DFT results

Compound & Symmetry & Method & Bulk modulus K [GPa] & measured \\
\hline
BaPtF & R-3m, No. 166 & PET-MAD-S 1.6 (machine-learned potential) & 85 & - \\
CdSnSeO$_{6}$ & P312, No. 149 & LDA+U & 140 & - \\
Hf2Nb2C3N & Pmmm & PET-OMat-S (machine-learned potential) & 260 & - \\
BaAuAlGe$_{2}$ & I4mm, No. 107 & PBEsol & 72 & - \\
MgGa$_{2}$ & Fd-3m, No. 227 & PBEsol & 55 & - \\
CdHg$_{4}$S$_{4}$Se & R3m, No. 160 & PET-MAD-S 1.6 (machine-learned potential) & 53 & - \\
MoSi$_{2}$C$_{3}$ & P6$_{3}$mc, No. 186 & HSE06 & 235 & - \\
AuCuIn$_{4}$ & P4/mmm, No. 123 & PBEsol & 70 & - \\
Ba$_{2}$Ag$_{5}$BiSe$_{6}$ & C2/m, No. 12 & PBEsol & 52 & - \\
YRhInGa$_{4}$ & P4/mmm, No. 123 & SevenNet-0 (machine-learned potential) & 79 & - \\
ZnCo3Ge2 & P6/mmm & PBEsol & 168 & - \\
SrHg & Pm-3m, No. 221 & PBEsol & 34 & - \\
LiYTe2 & P4/mmm & PBEsol & 49 & - \\
Ca$_{2}$AuP & R3m, No. 160 & PBEsol & 42 & - \\
Si$_{5}$C$_{2}$Ge$_{3}$ & R3m, No. 160 & MACE-MPA-0 (machine-learned potential) & 79 & - \\
MgSnTe2 & P3m1 & PBEsol & 37 & - \\
TlSeS & P21/c & PET-OMat-S (machine-learned potential) & 19 & - \\
HgCdSeTe & I2$_{1}$2$_{1}$2$_{1}$, No. 24 & PET-OMAD-S (machine-learned potential) & 45 & - \\
Ba2ZnO2Cl2 & C2/m & PBEsol & 41 & - \\
AlSnSe2 & I4/mcm & PBEsol & 39 & - \\
In$_{3}$GaAl$_{2}$N$_{6}$ & P3m1, No. 156 & optPBE-vdW & 144 & - \\
Ca$_{2}$Sb$_{2}$O$_{7}$ & C2/m, No. 12 & PBEsol & 85 & Ca2Sb2O7 (Imma): bulk modulus = 154.6 GPa (295 K, high-pressure X-ray diffraction to 9.23 GPa) \\
Li$_{2}$YBiTe$_{4}$ & P2/m, No. 10 & PBEsol & 35 & - \\
Li$_{2}$ZrI$_{6}$ & R-3, No. 148 & PET-OMAD-S+D3(BJ) (machine-learned potential) & 20 & - \\
LuY$_{2}$N$_{3}$ & Imm2, No. 44 & SevenNet-0+D3(BJ) (machine-learned potential) & 125 & - \\
CsKS & P4$_{2}$/mmc, No. 131 & PET-OMAD-S (machine-learned potential) & 17 & - \\
Hf4N3O & Cmmm & MACE-MPA-0 (machine-learned potential) & 256 & - \\
Ca$_{2}$RhGaN & P4/mmm, No. 123 & PET-OMat-S (machine-learned potential) & 72 & - \\
Pb$_{2}$Sn$_{2}$HgS$_{5}$ & Cm, No. 8 & PBEsol & 46 & - \\
Rh6As3P & Fmm2 & PET-MAD-S 1.6 (machine-learned potential) & 188 & - \\
TiVNi & I4mm, No. 107 & PBEsol & 173 & - \\
Bi$_{3}$SbTe$_{4}$Br$_{4}$ & Cm, No. 8 & rVV10 & 21 & - \\